{"compound": "wurtzite ZnS", "space_group": "P6_3mc", "system": "(10-10) plane strained biaxially by +1.5%", "method": "PBEsol+D3", "computed smallest direct gap [eV]": 2.086, "measured": "unstrained ZnS (2H, P63mc): band gap = 3.91 eV (2 K, gap at Gamma)"}
{"compound": "TiV2NbO8", "space_group": "Pm", "system": "+1.5% axial strain in the [001] direction", "method": "LDA", "density of states within about 0.4 eV of the Fermi level [states/eV per atom]": 0.350, "spin polarisation near the Fermi level [%]": 40.62, "largest spin moment on one atom [μB]": 1.210}
{"compound": "Mn2SiO4", "space_group": "Fd-3m", "method": "rigid-ion Morse (force field)", "remark": "not the ground state", "longitudinal speed of sound in a polycrystal [km/s]": 7.550, "transverse speed of sound in a polycrystal [km/s]": 4.218, "elastic Debye temperature [K]": 637.2, "measured": "Mn2SiO4 (Pnma): Debye temperature = 533 K (single crystal, from elastic constants, mean sound speed from measured single-crystal elastic constants); Mn2SiO4 (olivine, Pnma): longitudinal speed of sound = 6.988 km/s (single crystal, 298 K, Hill average of single-crystal constants, resonance), transverse speed of sound = 3.636 km/s (single crystal, 298 K, Hill average of single-crystal constants, resonance)"}
{"compound": "HfTi3O8", "space_group": "C2/m", "system": "under biaxial strain of +3.6% in the (001) plane, other dimensions fixed", "method": "GFN1-xTB (tight binding)", "energy relative to the unstrained cell [meV/atom]": 23.99, "mean in-plane stress, positive in tension [GPa]": 10.16}
{"compound": "SnGe", "space_group": "F-43m", "method": "SevenNet-l3i5 (machine-learned potential)", "shear modulus (Hill average) [GPa]": 15.55, "Young's modulus (Hill average) [GPa]": 42.63, "elastic constant C11 [GPa]": 73.63, "elastic constant C12 [GPa]": 45.31, "elastic constant C44 [GPa]": 16.56}
{"compound": "W3MoSe2Te6", "space_group": "Pm", "method": "rev-vdW-DF2", "volume [Å³/atom]": 24.5}
{"compound": "HfZr3CN3", "space_group": "R3m", "method": "PET-OMat-S (machine-learned potential)", "volume [Å³/atom]": 12.3}
{"compound": "HfZrS4", "system": "sheet, +3% in-plane biaxial strain", "method": "SevenNet-l3i5 (machine-learned potential)", "energy relative to the unstrained cell [meV/atom]": 18.64, "mean in-plane stress, positive in tension [N/m]": 2.401}
{"compound": "Zn5S3Se2", "space_group": "Cm", "system": "+2% axial strain in the [001] direction", "method": "r²SCAN", "volume [Å³/atom]": 21.0}
{"compound": "C15 ThRu2", "method": "PBEsol", "bulk modulus [GPa]": 192}
{"compound": "NbSSe", "space_group": "P6_3mc", "system": "1 GPa", "method": "GFN1-xTB (tight binding)", "density of states within about 0.2 eV of the Fermi level [states/eV per atom]": 1.468}
{"compound": "Gd2NiIn8", "space_group": "P4/mmm", "method": "PBE+U", "net magnetic moment [μB/atom]": 1.31}
{"compound": "Co5Pd3Si2Ge2", "space_group": "Pmm2", "system": "4.5 GPa", "method": "MACE-MPA-0 (machine-learned potential)", "volume [Å³/atom]": 12.4}
{"compound": "CdI2-type VTe2", "method": "PBE+D3(BJ)", "volume [Å³/atom]": 23.4, "measured": "VTe2 (C2/m): volume = 24.47 Å³/atom (diffraction)"}
{"compound": "BiNb2Ge2Sb", "space_group": "P4mm", "method": "PET-MAD-S 1.6 (machine-learned potential)", "lowest optical phonon at the zone centre (negative if imaginary) [cm⁻¹]": 95.50}
{"compound": "ZrTi3Re8", "space_group": "P3m1", "system": "+4.5% shear strain between [11-20] and [1-100]", "method": "r²SCAN", "mean distance to the nearest neighbour [Å]": 2.661, "shortest distance from Ti to its first shell of neighbours [Å]": 2.942, "longest distance from Ti to its first shell of neighbours [Å]": 3.206}